Cd3STe2 (Cmc21) by DFT (r2SCAN) (remark: without LO-TO splitting) -> highest phonon wavenumber at q = 0 (without LO–TO splitting) 265 cm^-1
HfAs (P4/nmm) by WC -> volume per atom 19.2 Å³ per atom
TiOsCoGa (F-43m) by DFT (PBEsol) (remark: without LO-TO splitting) -> highest phonon wavenumber at q = 0 (without LO–TO splitting) 262 cm^-1
W2P3 (P-6m2) by DFT (PBEsol) -> heat of formation -0.45 eV/atom
barium indium oxide (I-42m) by MACE-MPA-0 (machine-learned potential) -> heat of formation -2.13 eV/atom
TiAg2In (F-43m), on the lattice of ZrAg2In by DFT (PBEsol) -> calculated band gap 0.00 eV
platinum (I4/mmm) by rSCAN (remark: doubtful: it includes the strain energy of another functional's geometry) -> E − E_fcc -8.10 meV atom⁻¹
2H-YCuO2 (P63/mmc), at 5 GPa by DFT (r2SCAN) -> volume per atom 14.8 Å³ per atom
LiS8 (P-1), P = 4.5 GPa by DFT (LDA) -> DOS near EF (about ±0.2 eV) 0.215 states/eV per atom
Ag2N2C2SO (Pm) by DFT (LDA) (remark: doubtful: it includes the strain energy of another functional's geometry) -> heat of formation 0.02 eV/atom
In3GaAlN5 (R3m) by B3LYP -> calculated band gap 1.58 eV
BiSbGeO5 (Cm), +1.6% uniaxial strain along [001] by hybrid DFT (HSE06) -> calculated minimum direct band gap 3.553 eV, strain energy 1.305 meV atom⁻¹, tension-positive uniaxial stress 1.764 GPa
SbInSe3 (P21/m), using the SbInS3 cell parameters by HSE03 -> calculated band gap 0.53 eV [experiment: unstrained SbInSe3 (α, orthorhombic): band gap 1.1 eV]
CrRbS2 (R3m), (10-10) plane strained biaxially by +1% by hybrid DFT (HSE06) -> calculated band gap 2.39 eV
Fe4Eu2AsP3 (Amm2) by PET-OMat-S (machine-learned potential) -> frequency of the lowest Γ-point optical mode (negative values denote imaginary frequencies) 92.58 cm^-1
TiBC (P63/mmc), using the ScBC cell parameters by r2SCAN+D3(BJ)-ATM -> (ρλ)_c 5.867 10⁻¹⁶ Ω m²
SnPS3 (R-3), uniaxial [11-20] strain of -3% by r2SCAN+rVV10 (remark: doubtful: the cells may differ in a second way, such as a distortion that only some of them made, so their differences needn't come from the stated change) -> frequency of the lowest Γ-point optical mode (negative values denote imaginary frequencies) 37.21 cm^-1
corundum-type V2O3 (R-3c), -1.2% biaxial strain in the (10-10) plane by HSEsol -> net spin moment 0.80 Bohr magnetons per atom
AlCa3O4F (I4/mcm) by DFT (PBEsol) -> directional harmonic mean hole mass ⟨1/mh*⟩⁻¹ 1.785 mₑ, isotropic shear modulus μ (Hill approximation) 68.86 GPa, modulus of elasticity (Hill average) 171.3 GPa, C11 182.3 GPa, C12 64.16 GPa
SbTe2Se3 (Pm) by PET-OMAD-S (machine-learned potential) -> θD^el 155.0 K
ZnAgRbS2 (C2/c) by rVV10 -> electron effective mass m* 0.17 mₑ
In2Ga2Se3Te (Cm), +2% biaxial strain in the (100) plane, other dimensions held by r2SCAN+rVV10 -> calculated minimum direct band gap 0.565 eV
boron nitride (P-6m2), uniaxial [0001] strain of +1.5% by DFT (r2SCAN) -> calculated minimum direct band gap 5.165 eV [experiment: BN (hexagonal (h-BN), P63/mmc): smallest direct gap 6.4 eV (film, 300 K, photocurrent spectroscopy)]
Ni2PtCoFe2 (P4mm) by DFT (PBEsol) -> volume per atom 11.6 Å³ per atom